DFT results

- Ti2P (Pnma, orthorhombic): PET-OMat-S (machine-learned potential) cell volume per atom 14.8 Å³/atom [experiment: Ti2P (P-62m): volume 14.75 Å³/atom (diffraction)]
- ScInAlN3 (P3m1): LAK directionally averaged hole effective mass (harmonic mean) 0.627 mₑ
- double perovskite Sr2CuWO6, biaxially strained by -0.75% in the (100) plane: optB88-vdW electronic density of states near the Fermi level (within about 0.2 eV) 0.304 states/eV per atom
- ScCo2Ga2 (I4/mmm, tetragonal), in the unit cell of YCo2Ga2: r2SCAN meta-GGA average nearest-neighbour interatomic distance 2.489 Å, ⟨d⟩ from the Sc site to its 16 NNs 3.144 Å
- InGa6Sb4As3 (R3m, rhombohedral): r2SCAN meta-GGA cell volume per atom 27.1 Å³/atom
- Zr3Pd2NiAl3 (P-62m), +1% uniaxial strain along [11-20]: SevenNet-0 (machine-learned potential) (remark: doubtful: it relaxed to a cell whose proportions differ from the given one's by over 8%) cell volume per atom 17.4 Å³/atom
- Ca2Hf7O16 (R-3, rhombohedral): r2SCAN meta-GGA conduction-band effective mass 2.62 mₑ
- Al2GeO2 (I4/mmm, tetragonal), in the unit cell of Sc2GeO2: DFT (PBEsol) electronic density of states near the Fermi level (within about 0.2 eV) 0.313 states/eV per atom